Relaxed structures from a DFT study of W on Al's site in LaAlO3 (R-3c)

They can include metastable forms and reference structures, such as a clean host or a free molecule. Learned potentials proposed many of the starting structures, and made any amorphous part.

A periodic cell (Al15La16O48W, charge -2, net moment 1 μB), relaxed in HSE06:
80
Lattice="-5.3688 3.0997 8.7405 -5.3688 -3.0997 -8.7405 0 -6.1993 8.7405" pbc="T T T"
La -5.386 -3.079 -5.711
O -5.204 -4.661 -3.289
O -6.745 -2.437 -3.315
O -4.049 -2.203 -3.241
Al -5.353 -3.119 -2.219
O -6.672 -3.996 -1.145
O -3.971 -3.766 -1.082
La -7.984 -1.615 -1.073
O -5.504 -1.571 -1.098
La -5.394 -6.253 -1.034
La -2.733 -1.517 -1.049
Al -2.684 -4.65 -0.002
O -6.766 -5.572 1.023
O -2.464 -3.046 1.012
O -9.284 -1.102 1.022
O -5.038 -7.541 1.103
O -7.782 -3.163 1.148
La -5.354 -3.104 1.088
O -4.185 -0.941 1.128
O -6.747 -0.629 1.094
O -1.69 -0.515 1.101
O -4.062 -5.15 1.206
Al -5.36 -6.133 2.209
Al -7.995 -1.58 2.199
Al -2.735 -1.554 2.192
O -6.668 -7.152 3.187
O -3.929 -2.56 3.236
O -1.244 -2.157 3.234
O -8.269 0.024 3.222
La -8.107 -4.683 3.291
La -2.628 -4.673 3.286
O -5.654 -4.64 3.293
O -9.275 -2.499 3.304
O -6.596 -2.111 3.314
La -5.379 0.062 3.284
O -3.982 -6.761 3.382
O -2.93 -0.045 3.36
Al -8.051 -7.748 4.369
Al -10.734 -3.101 4.372
Al -5.367 -3.097 4.367
O -7.796 -6.151 5.37
O -4.136 -4.082 5.417
O -1.456 -3.704 5.442
O -5.08 -1.555 5.443
La -2.629 -1.516 5.45
O -6.756 0.56 5.356
La -5.355 -6.254 5.459
O -2.476 -6.222 5.516
O -9.484 -4.039 5.512
O -6.804 -3.634 5.497
La -8.106 -1.529 5.455
O -4.06 0.949 5.55
Al -7.987 -4.644 6.545
Al -2.751 -4.615 6.539
Al -5.375 -0.063 6.528
O -6.673 -1.048 7.533
O -3.998 -5.571 7.636
O -6.531 -5.248 7.6
La -5.38 -3.095 7.649
O -2.962 -3.027 7.586
O -5.697 1.335 7.644
O -8.983 -5.703 7.653
O -1.504 -5.094 7.746
O -8.263 -3.154 7.729
O -3.977 -0.625 7.721
W -10.73 -6.182 8.71
Al -5.368 -6.198 8.738
Al -2.685 -1.549 8.739
La -7.995 -4.679 9.785
O -5.228 -4.629 9.838
La -2.75 -4.593 9.814
O -6.761 -2.428 9.822
La -5.35 0.033 9.779
O -4.072 -2.195 9.882
Al -5.381 -3.081 10.963
O -6.691 -3.998 11.972
O -3.982 -3.763 12.045
O -5.531 -1.534 12.024
Al -8.051 -4.648 13.11
La -5.345 -3.108 14.493

A periodic cell (Al15La16O48W, charge -3), relaxed in HSE06 with forces of up to 0.17 eV/Å left:
80
Lattice="-5.3688 3.0997 8.7405 -5.3688 -3.0997 -8.7405 0 -6.1993 8.7405" pbc="T T T"
La -5.375 -3.091 -5.689
O -5.231 -4.639 -3.321
O -6.754 -2.429 -3.328
O -4.075 -2.209 -3.291
Al -5.364 -3.099 -2.225
La -5.363 -6.22 -1.071
O -6.672 -3.976 -1.15
O -3.978 -3.778 -1.112
La -8.065 -1.556 -1.065
O -5.492 -1.552 -1.12
La -2.679 -1.518 -1.065
O -6.78 -5.568 1.018
O -2.492 -3.084 1.017
O -6.793 -0.621 1.044
O -5.058 -7.564 1.064
O -7.802 -3.162 1.141
La -5.363 -3.101 1.06
O -9.383 -1.13 1.054
O -4.197 -0.942 1.14
O -1.646 -0.582 1.08
O -4.074 -5.174 1.17
Al -5.363 -6.142 2.181
Al -8.011 -1.581 2.18
Al -2.733 -1.572 2.177
O -6.646 -7.16 3.185
O -3.914 -2.571 3.239
O -1.226 -2.164 3.207
O -8.271 0.019 3.207
O -3.969 -6.769 3.34
La -8.116 -4.693 3.291
La -2.619 -4.679 3.293
O -5.651 -4.642 3.268
O -9.261 -2.502 3.311
O -6.577 -2.099 3.272
O -2.9 -0.052 3.338
La -5.371 0.075 3.286
Al -5.368 -3.099 4.343
O -7.816 -6.156 5.375
O -4.159 -4.09 5.413
O -1.475 -3.689 5.406
O -6.815 -3.632 5.445
O -5.094 -1.562 5.417
La -8.119 -1.536 5.447
O -6.781 0.556 5.373
La -5.348 -6.26 5.457
O -2.515 -6.21 5.516
O -9.476 -3.997 5.516
La -2.641 -1.507 5.452
O -4.071 0.91 5.536
Al -7.967 -4.616 6.534
Al -2.754 -4.593 6.532
Al -5.384 -0.095 6.533
O -6.468 -5.231 7.534
O -2.98 -2.986 7.537
O -6.679 -1.103 7.504
La -5.363 -3.099 7.64
O -3.957 -5.546 7.67
O -8.219 -3.123 7.703
O -3.978 -0.644 7.704
O -8.879 -5.572 7.76
O -1.499 -4.931 7.784
O -5.758 1.164 7.771
Al -5.362 -6.198 8.72
Al -8.057 -1.555 8.719
Al -2.688 -1.542 8.719
La -8.017 -4.653 9.789
O -5.242 -4.642 9.834
La -2.723 -4.604 9.79
O -6.763 -2.43 9.827
La -5.38 -0.042 9.798
O -4.076 -2.213 9.86
Al -5.373 -3.101 10.968
O -6.69 -4.007 11.967
O -3.949 -3.789 11.995
O -5.512 -1.526 11.993
Al -8.047 -4.644 13.105
Al -2.69 -4.648 13.104
Al -5.365 -0.009 13.105
La -5.343 -3.11 14.632
W -5.367 -3.101 17.32

A periodic cell (Al15La16O48W, charge +3), relaxed in DD-RSH-CAM with forces of up to 0.11 eV/Å left:
80
Lattice="-5.3688 3.0997 8.7405 -5.3688 -3.0997 -8.7405 0 -6.1993 8.7405" pbc="T T T"
La -5.368 -3.095 -5.322
Al -2.685 -1.55 -4.369
O -5.229 -4.64 -3.281
O -6.772 -2.438 -3.274
O -4.093 -2.204 -3.265
Al -5.369 -3.1 -2.185
La -5.351 -6.051 -1.139
O -6.664 -3.967 -1.108
O -3.981 -3.791 -1.098
La -7.936 -1.635 -1.136
O -5.47 -1.563 -1.086
La -2.82 -1.604 -1.136
Al -2.685 -4.65 0.001
Al -5.37 0 0.001
W -0.001 0 0.001
O -5.163 -7.759 1.072
O -6.759 -5.574 1.065
O -4.087 -5.283 1.12
O -7.903 -3.101 1.1
La -5.371 -3.103 1.132
O -2.521 -3.054 1.053
O -9.509 -0.934 1.084
O -4.106 -0.889 1.113
O -6.815 -0.648 1.075
O -1.42 -0.579 1.1
Al -5.368 -6.157 2.215
Al -8.018 -1.573 2.216
Al -2.724 -1.569 2.217
O -6.638 -7.132 3.237
O -3.962 -6.843 3.288
La -8.037 -4.628 3.293
O -5.543 -4.65 3.294
La -2.707 -4.645 3.293
O -9.319 -2.461 3.276
O -3.956 -2.485 3.272
O -6.623 -2.188 3.284
O -1.256 -2.184 3.252
O -8.225 -0.002 3.259
La -5.358 -0.02 3.292
O -2.844 -0.018 3.301
Al -5.37 -3.1 4.371
Al -0.001 -3.1 4.371
Al -2.685 1.55 4.371
O -7.895 -6.182 5.442
La -8.032 -1.554 5.449
O -5.196 -1.55 5.448
La -5.381 -6.179 5.45
O -2.514 -6.197 5.483
O -9.483 -4.015 5.491
O -4.117 -4.012 5.458
O -6.783 -3.715 5.47
O -1.421 -3.739 5.466
La -2.703 -1.573 5.45
O -6.777 0.644 5.455
O -4.1 0.932 5.505
Al -8.016 -4.631 6.526
Al -2.722 -4.626 6.527
Al -5.371 -0.043 6.527
O -9.319 -5.621 7.642
O -6.634 -5.311 7.63
La -5.368 -3.098 7.611
O -2.837 -3.099 7.643
O -6.652 -0.917 7.622
O -3.924 -5.552 7.667
O -1.23 -5.266 7.658
O -8.219 -3.145 7.689
O -3.98 -0.625 7.678
O -5.576 1.559 7.67
Al -2.685 -1.55 8.741
O -5.269 -4.637 9.828
O -6.758 -2.41 9.84
La -7.919 -4.596 9.878
La -2.803 -4.565 9.878
O -4.075 -2.233 9.851
La -5.39 -0.149 9.882
Al -5.37 -3.1 10.928
O -6.647 -3.996 12.007
O -3.967 -3.762 12.016
O -5.51 -1.56 12.023
La -5.371 -3.104 14.064

A periodic cell (Al15La16O48W, charge +2, net moment 1 μB), relaxed in DD-RSH-CAM:
80
Lattice="-5.3688 3.0997 8.7405 -5.3688 -3.0997 -8.7405 0 -6.1993 8.7405" pbc="T T T"
La -5.385 -3.098 -5.359
Al -2.687 -1.554 -4.371
O -5.218 -4.639 -3.29
O -6.774 -2.443 -3.275
O -4.094 -2.195 -3.261
Al -5.368 -3.102 -2.188
La -5.346 -6.08 -1.12
O -6.657 -3.992 -1.116
O -3.978 -3.789 -1.102
La -7.965 -1.621 -1.139
O -5.491 -1.569 -1.083
La -2.785 -1.603 -1.117
Al -2.687 -4.653 -0.001
Al -5.371 -0.004 -0.001
W -0.002 -0.004 -0.001
O -2.51 -3.061 1.044
O -5.118 -7.688 1.083
O -6.769 -5.563 1.072
O -4.087 -5.241 1.136
O -7.896 -3.094 1.086
La -5.375 -3.1 1.123
O -9.517 -0.939 1.085
O -4.135 -0.905 1.123
O -6.831 -0.631 1.071
O -1.479 -0.56 1.162
Al -5.365 -6.171 2.205
Al -8.031 -1.571 2.206
Al -2.717 -1.561 2.208
O -6.644 -7.146 3.236
O -3.958 -6.823 3.308
O -5.562 -4.659 3.3
La -2.698 -4.651 3.291
La -8.046 -4.638 3.286
O -9.32 -2.475 3.264
O -3.953 -2.506 3.262
O -6.627 -2.184 3.277
O -1.264 -2.196 3.263
O -8.251 -0.005 3.254
La -5.369 -0.015 3.288
O -2.878 -0.032 3.333
Al -5.371 -3.103 4.37
Al -0.002 -3.103 4.37
Al -2.687 1.546 4.37
O -7.864 -6.175 5.406
La -8.043 -1.556 5.448
O -5.179 -1.548 5.439
O -6.784 0.617 5.431
La -5.374 -6.192 5.451
O -2.492 -6.202 5.485
O -9.478 -4.011 5.476
O -4.115 -4.022 5.462
O -6.789 -3.701 5.477
O -1.422 -3.732 5.475
La -2.695 -1.569 5.453
O -4.098 0.939 5.504
Al -8.025 -4.645 6.532
Al -2.711 -4.636 6.534
Al -5.377 -0.036 6.535
O -9.263 -5.647 7.577
O -6.607 -5.302 7.616
La -5.367 -3.106 7.617
O -6.655 -0.966 7.603
O -3.912 -5.576 7.668
O -1.225 -5.268 7.654
O -8.232 -3.146 7.695
O -2.846 -3.113 7.653
O -3.973 -0.643 7.668
O -5.623 1.481 7.656
Al -2.687 -1.554 8.74
O -5.251 -4.638 9.822
O -6.764 -2.418 9.841
La -7.957 -4.604 9.857
La -2.777 -4.586 9.878
O -4.085 -2.215 9.855
La -5.396 -0.127 9.859
Al -5.374 -3.105 10.927
O -6.648 -4.012 12.001
O -3.969 -3.764 12.015
O -5.524 -1.568 12.029
La -5.357 -3.11 14.099

A periodic cell (Al15La16O48W, charge +1, net moment 2 μB), relaxed in DD-RSH-CAM with forces of up to 0.16 eV/Å left:
80
Lattice="-5.3688 3.0997 8.7405 -5.3688 -3.0997 -8.7405 0 -6.1993 8.7405" pbc="T T T"
La -5.378 -3.084 -5.405
Al -2.685 -1.55 -4.369
O -5.211 -4.633 -3.292
O -6.769 -2.445 -3.285
O -4.089 -2.187 -3.258
Al -5.363 -3.097 -2.191
La -5.358 -6.099 -1.097
O -6.656 -3.989 -1.12
O -3.968 -3.767 -1.097
La -7.979 -1.617 -1.113
O -5.506 -1.561 -1.086
La -2.753 -1.584 -1.11
Al -2.685 -4.65 0.001
Al -5.37 0 0.001
W -0.001 0.001 0.001
O -2.487 -3.052 1.038
O -5.085 -7.632 1.12
O -6.775 -5.569 1.06
O -7.855 -3.122 1.108
La -5.37 -3.098 1.12
O -9.465 -1.048 1.089
O -4.132 -0.912 1.118
O -6.815 -0.628 1.078
O -4.082 -5.208 1.151
O -1.487 -0.558 1.169
Al -5.361 -6.16 2.206
Al -8.036 -1.573 2.2
Al -2.712 -1.557 2.206
O -6.648 -7.142 3.234
O -8.263 0.008 3.248
O -3.954 -6.79 3.338
La -8.051 -4.645 3.288
O -5.584 -4.648 3.297
La -2.683 -4.646 3.292
O -9.3 -2.492 3.29
O -3.944 -2.512 3.26
O -6.617 -2.157 3.29
O -1.247 -2.179 3.255
La -5.365 0 3.286
O -2.882 -0.029 3.332
Al -5.37 -3.1 4.371
Al -0.001 -3.1 4.371
Al -2.685 1.55 4.371
O -7.856 -6.171 5.411
La -8.057 -1.554 5.449
O -5.156 -1.553 5.445
O -6.785 0.59 5.404
La -5.374 -6.198 5.457
O -2.475 -6.208 5.494
O -9.492 -4.021 5.487
O -4.123 -4.043 5.453
O -6.796 -3.687 5.483
O -1.44 -3.709 5.451
La -2.687 -1.558 5.455
O -4.09 0.94 5.508
Al -8.027 -4.643 6.537
Al -2.704 -4.627 6.542
Al -5.378 -0.04 6.536
O -9.252 -5.642 7.573
O -6.607 -5.287 7.624
La -5.369 -3.103 7.625
O -2.885 -3.078 7.633
O -6.659 -0.992 7.591
O -5.654 1.432 7.623
O -3.924 -5.572 7.664
O -1.275 -5.153 7.652
O -8.253 -3.147 7.704
O -3.964 -0.63 7.682
Al -2.685 -1.551 8.741
O -5.234 -4.639 9.829
O -6.772 -2.434 9.84
La -5.383 -0.104 9.84
La -7.987 -4.615 9.852
La -2.76 -4.58 9.855
O -4.084 -2.21 9.863
Al -5.376 -3.102 10.933
O -6.65 -4.013 12
O -3.97 -3.756 12.027
O -5.528 -1.567 12.035
La -5.359 -3.115 14.147

A periodic cell (Al15La16O48W, net moment 3 μB), relaxed in DD-RSH-CAM:
80
Lattice="-5.3688 3.0997 8.7405 -5.3688 -3.0997 -8.7405 0 -6.1993 8.7405" pbc="T T T"
La -5.375 -3.094 -5.455
Al -2.685 -1.55 -4.369
O -5.208 -4.635 -3.29
O -6.771 -2.446 -3.284
O -4.087 -2.186 -3.25
Al -5.369 -3.099 -2.189
La -5.365 -6.145 -1.098
O -6.653 -4.008 -1.123
O -3.968 -3.758 -1.09
La -8.009 -1.583 -1.091
O -5.521 -1.565 -1.081
La -2.737 -1.567 -1.097
Al -2.685 -4.649 0.001
Al -5.37 0 0.001
W -0.001 0 0.001
O -6.773 -5.593 1.046
O -2.48 -3.057 1.036
O -5.056 -7.634 1.146
O -7.823 -3.137 1.122
La -5.366 -3.104 1.109
O -9.442 -1.085 1.145
O -4.16 -0.929 1.126
O -6.809 -0.617 1.081
O -4.079 -5.201 1.16
O -1.563 -0.544 1.199
Al -5.359 -6.168 2.207
Al -8.032 -1.576 2.207
Al -2.715 -1.555 2.209
O -6.651 -7.163 3.221
La -8.065 -4.658 3.284
O -5.604 -4.653 3.294
La -2.671 -4.653 3.288
O -9.277 -2.511 3.319
O -3.938 -2.531 3.257
O -1.237 -2.178 3.253
O -6.605 -2.144 3.291
O -8.263 0.01 3.26
La -5.372 0.017 3.282
O -3.957 -6.78 3.353
O -2.914 -0.043 3.363
Al -5.37 -3.1 4.372
Al -0.001 -3.1 4.371
Al -2.685 1.549 4.371
O -7.826 -6.157 5.379
O -1.462 -3.689 5.423
O -5.136 -1.546 5.448
O -6.782 0.58 5.389
La -5.369 -6.216 5.459
O -2.477 -6.209 5.482
O -4.133 -4.057 5.451
O -9.502 -4.022 5.489
O -6.803 -3.669 5.485
La -8.068 -1.546 5.454
La -2.676 -1.542 5.458
O -4.089 0.964 5.521
Al -8.024 -4.645 6.534
Al -2.707 -4.624 6.535
Al -5.38 -0.032 6.536
O -9.176 -5.656 7.544
O -6.579 -5.272 7.616
O -1.298 -5.114 7.598
La -5.371 -3.098 7.632
O -2.914 -3.062 7.621
O -6.66 -0.999 7.583
O -5.683 1.435 7.597
O -3.929 -5.585 7.661
O -8.258 -3.142 7.705
O -3.966 -0.606 7.696
Al -2.685 -1.55 8.742
La -8 -4.633 9.839
O -5.217 -4.635 9.824
La -2.732 -4.616 9.834
O -6.771 -2.441 9.831
La -5.372 -0.055 9.841
O -4.086 -2.191 9.865
Al -5.37 -3.101 10.932
O -6.652 -4.013 11.993
O -3.969 -3.754 12.027
O -5.532 -1.566 12.032
La -5.366 -3.104 14.199

A periodic cell (Al15La16O48W, charge -1, net moment 2 μB), relaxed in DD-RSH-CAM with forces of up to 0.10 eV/Å left:
80
Lattice="-5.3688 3.0997 8.7405 -5.3688 -3.0997 -8.7405 0 -6.1993 8.7405" pbc="T T T"
La -5.386 -3.083 -5.657
Al -2.685 -1.55 -4.369
O -5.218 -4.651 -3.283
O -6.775 -2.438 -3.286
O -4.074 -2.195 -3.258
Al -5.365 -3.099 -2.22
La -5.361 -6.134 -1.071
O -6.653 -3.994 -1.122
O -3.966 -3.757 -1.097
La -8.003 -1.595 -1.063
O -5.507 -1.555 -1.103
La -2.742 -1.561 -1.065
Al -2.685 -4.65 0.001
Al -5.37 0 0.001
W -0.001 0 0.001
O -6.778 -5.594 1.031
O -2.49 -3.069 1.033
O -5.041 -7.572 1.118
La -5.37 -3.104 1.108
O -9.389 -1.164 1.075
O -4.203 -0.95 1.147
O -6.81 -0.625 1.055
O -1.661 -0.561 1.115
O -4.079 -5.176 1.166
O -7.799 -3.17 1.151
Al -5.358 -6.147 2.203
Al -8.02 -1.587 2.199
Al -2.732 -1.56 2.199
O -6.65 -7.144 3.22
O -1.228 -2.169 3.224
O -8.267 0.022 3.218
La -8.086 -4.677 3.294
La -2.642 -4.661 3.299
O -5.622 -4.638 3.281
O -9.261 -2.511 3.334
O -3.921 -2.543 3.27
O -6.59 -2.113 3.294
La -5.371 0.045 3.29
O -3.956 -6.755 3.366
O -2.909 -0.041 3.354
Al -5.37 -3.1 4.371
Al -0.001 -3.1 4.371
Al -2.685 1.55 4.371
O -7.83 -6.159 5.389
O -4.149 -4.086 5.449
O -1.478 -3.689 5.408
La -8.098 -1.539 5.444
La -2.652 -1.524 5.449
O -6.783 0.555 5.376
La -5.367 -6.245 5.453
O -2.471 -6.222 5.524
O -9.511 -4.031 5.518
O -6.818 -3.657 5.473
O -5.118 -1.562 5.462
O -4.088 0.944 5.523
Al -8.007 -4.64 6.544
Al -2.719 -4.613 6.543
Al -5.382 -0.053 6.539
O -9.078 -5.639 7.628
O -6.537 -5.25 7.596
La -5.369 -3.097 7.635
O -2.941 -3.03 7.592
O -6.661 -1.024 7.576
O -5.698 1.373 7.624
O -3.929 -5.575 7.687
O -1.35 -5.036 7.667
O -8.25 -3.131 7.709
O -3.962 -0.606 7.711
Al -2.685 -1.55 8.741
La -7.998 -4.639 9.807
O -5.233 -4.645 9.846
La -2.737 -4.604 9.805
O -6.774 -2.443 9.84
La -5.379 -0.066 9.813
O -4.087 -2.206 9.865
Al -5.374 -3.1 10.963
O -6.666 -4.005 12
O -3.964 -3.761 12.028
O -5.521 -1.548 12.025
La -5.352 -3.116 14.399

A periodic cell (Al15La16O48W, charge -2, net moment 1 μB), relaxed in DD-RSH-CAM with forces of up to 0.13 eV/Å left:
80
Lattice="-5.3688 3.0997 8.7405 -5.3688 -3.0997 -8.7405 0 -6.1993 8.7405" pbc="T T T"
La -5.376 -3.071 -5.616
O -5.204 -4.654 -3.293
O -6.727 -2.438 -3.336
O -4.043 -2.213 -3.232
Al -5.357 -3.125 -2.21
O -6.708 -3.974 -1.163
O -3.987 -3.764 -1.064
La -7.989 -1.635 -1.073
O -5.515 -1.578 -1.093
La -2.734 -1.517 -1.054
La -5.404 -6.273 -1.022
Al -2.69 -4.652 -0.003
O -6.764 -5.557 1.022
O -2.465 -3.048 1.017
O -5.035 -7.548 1.126
O -7.799 -3.141 1.131
La -5.356 -3.1 1.104
O -9.353 -1.078 1.071
O -4.145 -0.917 1.096
O -6.758 -0.623 1.086
O -4.052 -5.155 1.217
O -1.578 -0.551 1.162
Al -5.359 -6.135 2.213
Al -8.012 -1.572 2.197
Al -2.719 -1.553 2.192
O -6.671 -7.156 3.176
O -3.942 -2.545 3.221
O -8.274 0.021 3.231
La -8.102 -4.685 3.288
La -2.634 -4.674 3.294
O -5.648 -4.638 3.29
O -9.285 -2.501 3.3
O -1.264 -2.175 3.275
O -6.608 -2.111 3.312
O -2.922 -0.043 3.346
La -5.376 0.06 3.287
O -3.991 -6.768 3.389
Al -8.05 -7.745 4.364
Al -10.73 -3.108 4.382
Al -5.368 -3.091 4.359
O -6.752 0.558 5.338
O -7.785 -6.151 5.353
O -4.114 -4.061 5.396
O -5.086 -1.554 5.439
La -5.348 -6.244 5.462
O -2.491 -6.223 5.502
O -9.454 -4.027 5.501
O -1.424 -3.729 5.479
O -6.785 -3.637 5.495
La -8.104 -1.541 5.457
La -2.635 -1.528 5.451
O -4.036 0.924 5.548
Al -7.97 -4.644 6.542
Al -2.764 -4.62 6.541
Al -5.381 -0.06 6.524
O -6.697 -1.031 7.522
O -8.92 -5.728 7.646
O -4.026 -5.575 7.602
O -6.517 -5.235 7.592
La -5.382 -3.081 7.648
O -2.969 -3.02 7.582
O -5.709 1.345 7.619
O -8.253 -3.156 7.732
O -4.005 -0.626 7.734
O -1.582 -5.13 7.782
W -10.713 -6.137 8.642
Al -5.37 -6.192 8.724
Al -2.695 -1.547 8.737
La -7.998 -4.67 9.782
O -5.223 -4.631 9.833
La -2.74 -4.615 9.827
O -6.751 -2.421 9.811
La -5.37 0.017 9.79
O -4.071 -2.19 9.888
Al -5.379 -3.083 10.963
O -6.711 -4.001 11.939
O -3.979 -3.775 12.029
O -5.533 -1.53 12.016
Al -8.047 -4.646 13.109
La -5.332 -3.098 14.494

A periodic cell (Al15La16O48W, charge -3), relaxed in DD-RSH-CAM with forces of up to 0.14 eV/Å left:
80
Lattice="-5.3688 3.0997 8.7405 -5.3688 -3.0997 -8.7405 0 -6.1993 8.7405" pbc="T T T"
La -5.383 -3.093 -5.669
O -5.232 -4.642 -3.317
O -6.752 -2.426 -3.326
O -4.074 -2.213 -3.291
Al -5.364 -3.1 -2.224
La -5.362 -6.227 -1.064
O -6.676 -3.968 -1.15
O -3.982 -3.782 -1.111
La -8.067 -1.557 -1.059
O -5.482 -1.552 -1.121
La -2.671 -1.514 -1.061
O -6.78 -5.563 1.015
O -2.499 -3.087 1.017
O -6.788 -0.626 1.041
O -5.062 -7.561 1.073
O -7.806 -3.161 1.136
La -5.366 -3.104 1.067
O -9.377 -1.125 1.059
O -4.194 -0.942 1.135
O -1.644 -0.589 1.085
O -4.075 -5.177 1.166
Al -5.361 -6.142 2.18
Al -8.013 -1.582 2.179
Al -2.732 -1.569 2.176
O -6.645 -7.157 3.187
O -3.917 -2.562 3.237
O -1.23 -2.167 3.209
O -8.271 0.018 3.205
O -3.971 -6.772 3.342
La -8.111 -4.692 3.291
La -2.62 -4.679 3.294
O -5.641 -4.642 3.264
O -9.262 -2.499 3.313
O -6.582 -2.104 3.269
O -2.9 -0.051 3.338
La -5.373 0.074 3.287
Al -5.368 -3.098 4.342
O -7.822 -6.159 5.374
O -4.152 -4.081 5.412
O -1.47 -3.692 5.406
O -6.812 -3.64 5.442
O -5.102 -1.562 5.419
O -6.781 0.558 5.37
La -5.348 -6.252 5.459
O -2.527 -6.21 5.516
O -9.47 -3.992 5.514
La -8.113 -1.54 5.45
La -2.642 -1.506 5.451
O -4.067 0.902 5.534
Al -7.959 -4.616 6.536
Al -2.757 -4.588 6.536
Al -5.388 -0.101 6.535
O -6.463 -5.235 7.534
O -2.981 -2.98 7.537
O -6.683 -1.104 7.508
La -5.37 -3.103 7.637
O -3.958 -5.543 7.674
O -8.219 -3.123 7.704
O -3.981 -0.647 7.707
O -8.868 -5.569 7.751
O -1.511 -4.924 7.782
O -5.758 1.155 7.763
Al -5.36 -6.197 8.719
Al -8.058 -1.558 8.719
Al -2.689 -1.541 8.718
La -8.016 -4.654 9.784
O -5.242 -4.643 9.836
La -2.716 -4.605 9.791
O -6.762 -2.427 9.829
La -5.381 -0.033 9.796
O -4.077 -2.216 9.859
Al -5.374 -3.101 10.969
O -6.696 -4.006 11.961
O -3.945 -3.793 11.987
O -5.508 -1.52 11.984
Al -8.047 -4.645 13.104
Al -2.689 -4.649 13.102
Al -5.365 -0.009 13.105
La -5.344 -3.113 14.633
W -5.367 -3.098 17.314

A periodic cell (Al15La16O48W, charge -2, atomic moments summing to 1 μB), relaxed in r2SCAN with forces of up to 0.12 eV/Å left:
80
Lattice="-5.3688 3.0997 8.7405 -5.3688 -3.0997 -8.7405 0 -6.1993 8.7405" pbc="T T T"
La -5.375 -3.074 -5.613
O -5.221 -4.654 -3.295
O -6.72 -2.425 -3.335
O -4.039 -2.227 -3.241
Al -5.355 -3.121 -2.21
O -6.703 -3.968 -1.156
O -3.994 -3.78 -1.069
La -7.988 -1.616 -1.081
O -5.495 -1.572 -1.097
La -2.725 -1.516 -1.063
La -5.411 -6.266 -1.037
Al -2.689 -4.649 -0.003
O -6.758 -5.546 1.028
O -2.482 -3.051 1.021
O -5.065 -7.561 1.121
O -7.819 -3.143 1.135
La -5.356 -3.104 1.088
O -9.335 -1.049 1.061
O -4.132 -0.9 1.094
O -6.744 -0.647 1.092
O -4.047 -5.179 1.211
O -1.566 -0.576 1.154
Al -5.364 -6.135 2.213
Al -8.009 -1.572 2.2
Al -2.722 -1.559 2.195
O -6.68 -7.135 3.181
O -3.961 -2.526 3.214
O -8.25 0.023 3.23
La -8.097 -4.679 3.288
La -2.64 -4.67 3.291
O -5.632 -4.637 3.29
O -9.301 -2.48 3.292
O -1.276 -2.199 3.275
O -6.619 -2.131 3.313
O -2.9 -0.039 3.34
La -5.374 0.051 3.286
O -3.999 -6.789 3.378
Al -8.048 -7.746 4.367
Al -10.732 -3.11 4.383
Al -5.368 -3.092 4.36
O -6.74 0.581 5.349
O -7.804 -6.153 5.366
O -4.105 -4.045 5.392
O -5.103 -1.555 5.44
La -5.353 -6.237 5.458
O -2.509 -6.223 5.503
O -9.45 -4.011 5.501
O -6.776 -3.652 5.497
O -1.415 -3.746 5.484
La -8.098 -1.536 5.459
La -2.642 -1.531 5.451
O -4.03 0.911 5.548
Al -7.974 -4.637 6.538
Al -2.763 -4.619 6.535
Al -5.374 -0.061 6.522
O -6.695 -1.011 7.529
O -8.952 -5.7 7.646
O -4.036 -5.547 7.601
O -6.538 -5.256 7.601
O -2.945 -3.027 7.587
O -5.678 1.353 7.627
O -8.237 -3.149 7.725
La -5.379 -3.087 7.653
O -4.008 -0.641 7.729
O -1.585 -5.162 7.781
W -10.717 -6.143 8.646
Al -5.369 -6.192 8.729
Al -2.693 -1.548 8.739
La -8.003 -4.668 9.793
O -5.239 -4.634 9.838
La -2.744 -4.62 9.832
O -6.742 -2.405 9.813
La -5.363 0.021 9.795
O -4.063 -2.208 9.887
Al -5.379 -3.085 10.962
O -6.707 -3.981 11.959
O -3.993 -3.782 12.047
O -5.515 -1.538 12.028
Al -8.047 -4.647 13.109
La -5.337 -3.103 14.457
